Computed values

[DFT-LDA] InSbSe2Te (R3m) (remark: without LO-TO splitting): highest Γ-point phonon frequency = 189 cm⁻¹
[PBE0] GaAlPSb (Pmm2), (010) plane strained biaxially by -1% (remark: doubtful: the step to a band edge, which was taken from another method's bands, may not hold here): theoretical E_g = 1.74 eV
[PET-MAD-S 1.6 (machine-learned potential)] PbSe (F-43m) (remark: doubtful: it includes the strain energy of another functional's geometry): E_form = -0.44 eV/atom [measured: PbSe (Fm-3m): formation enthalpy -99.2 kJ/mol (give or take 0.031, by oxide-melt solution calorimetry)]
[DFT-LDA] Y3ScO6 (R3), (10-10) plane strained biaxially by +0.5%: E_strained − E_unstrained = 0.482 meV/atom, mean in-plane normal stress in the tension-positive convention = 1.167 GPa
[GGA-PBE] MoGeSi (Cmmm), uniaxially strained by -2.4% along [001]: lattice constant a = 4.651 Å, unit-cell edge length b = 8.116 Å, unit-cell parameter c = 4.525 Å, D_calc = 7.648 g cm⁻³, nearest-neighbor distance averaged over all atoms = 2.619 Å, distance from silicon to the closest atom in its first coordination shell = 2.604 Å
[r²SCAN] tungsten(IV) telluride, freestanding sheet, +1.6% in-plane biaxial strain: vacuum work function = 4.63 eV
[GGA-PBEsol] ordered Ga0.375Al0.625N (Cm), (001) plane strained biaxially by -0.5%: longest Al bond length in the first coordination shell = 1.905 Å, strain along the (001) plane normal = 0.342 %
[HSE] tetragonal PbTiO3 (P4mm): theoretical E_g = 3.22 eV
[DFT-LDA] TiSiC2 (P6_3mc) (remark: doubtful): hole effective mass m_h* harmonically averaged over directions = 1.550 mₑ
[DFT-LDA] Pt3Pd4NiSi8 (Pm), uniaxially strained by -1.5% along [100]: electronic density of states near the Fermi level (within about 0.4 eV) = 0.261 states/eV per atom, E_strained − E_unstrained = 1.921 meV/atom, uniaxial stress (tension positive) = -2.931 GPa
[rigid-ion Morse (force field)] BaCaTiZrO6 (F-43m): volume per atom = 13.2 Å³/atom
[GGA-PBEsol] In3Ga3N4As2 (Cm), biaxially strained by +3% in the (001) plane, cell otherwise fixed (remark: doubtful): E_strained − E_unstrained = 17.82 meV/atom
[HSE] Rb2CdSeSO6 (R-3m): theoretical E_g = 5.00 eV
[r²SCAN] Ti2W2MoS10, freestanding sheet: electron affinity (EA) = 6.12 eV
[GFN1-xTB (tight binding)] Al4PAs3 (I-42m): VRH shear modulus G = 30.72 GPa, Hill Young's modulus E_H = 80.15 GPa, C11 = 94.74 GPa, C12 = 55.17 GPa, C13 = 55.51 GPa, C33 = 93.70 GPa
[WC] TiNi (P-6m2), at 7.5 GPa: theoretical E_g = 0.00 eV [measured: TiNi (phase not stated) at ambient pressure: band gap 0 eV (metallic, no gap)]